Computed values

With DFT (r2SCAN), we obtain for the Sr$_{4}$Ca$_{4}$Ti$_{3}$Ge$_{5}$O$_{24}$(1 0 $\bar{1}$) surface (#1) a surface energy γ of 1.3 J/m².
Calculations on CuRu3O12 (R3c) with r2SCAN+U yield a density ρ of 3.12 g/cm3 and a formation energy with respect to competing phases of 63 meV/atom.
With r2SCAN+U, we obtain for Sr$_{3}$VO$_{5}$ (#140) (remark: the magnetic order is undecided) a total magnetic moment per atom of 0.1 μ_B/atom.
Calculations on ZnBeSe$_{2}$ (#122) (compare: mixture) with BEEF-vdW yield an energy of formation ΔE$_{f}$ at the BEEF-vdW level of -0.737 eV per atom, a BEEF-vdW ensemble standard deviation of the formation energy of 0.112 eV per atom, an ensemble uncertainty of the reaction energy for formation from the competing phases of 8 meV/atom and a fraction of the ensemble in which it is lower in energy than the mixture of competing phases of 5 %.
With r2SCAN+U, we obtain for CuAl$_{2}$O$_{4}$ (#122) a formation energy of -2.5 eV per atom. In the lab, CuAl2O4 (Fd-3m) shows a formation enthalpy of -1824 kJ/mol (powder, DSC of the reaction with CO).
With r2SCAN+U, we obtain for Y$_{2}$Mn$_{2}$O$_{5}$ (#62) a total magnetic moment per atom of 0.0 μ_B/atom.
With the RPA on a second structure type (on r2SCAN's orbitals), we obtain for CaCl2 (Pbca) a random phase approximation (RPA) energy difference, rutile type minus this structure of 3 meV/atom and an unsigned energy difference vs. the rutile (C4) structure type within the RPA of 3 meV/atom.
Calculations on Sc$_{4}$ZrN$_{2}$ (#12) with DFT (r2SCAN) yield a volume per atom of 17 Å³ per atom.
Calculations on Ge$_{5}$Si$_{3}$O$_{16}$ (#65) with DFT (r2SCAN) yield a volume per atom of 9 Å³ per atom.
With r2SCAN+U, we obtain for BaCu$_{3}$O$_{4}$ (#123) a formation energy of -1.3 eV per atom.
Calculations on CuAl$_{3}$O$_{5}$ (#194) with DFT (r2SCAN) yield a total magnetic moment per atom of 0.0 μ_B/atom.
Calculations on Sr$_{2}$YGaO$_{5}$ (#12) (no spin) with r2SCAN+U yield a formation energy of -3.1 eV per atom.
With DFT (r2SCAN), we obtain for Na$_{2}$Ba$_{2}$GaGe$_{2}$ (#12) a formation energy of -0.4 eV per atom.
With DFT (r2SCAN), we obtain for Ba$_{3}$Sc$_{2}$P$_{4}$ (#52) a density ρ of 3.63 g/cm3, a formation energy with respect to competing phases of 50 meV/atom and an atomisation energy per atom of 4.48 eV per atom.
Calculations on SrYO$_{2}$ (#11) with DFT (r2SCAN) (remark: the magnetic order is undecided) yield a maximum on-site magnetic moment of 0.06 Bohr magnetons, a saturation magnetization of 0.01 T and a modulus of the electron spin polarization P(E$_{F}$) of 13 %.
With DFT (r2SCAN), we obtain for HfTi$_{7}$MnB$_{18}$ (#183) a volume per atom of 9 Å³ per atom.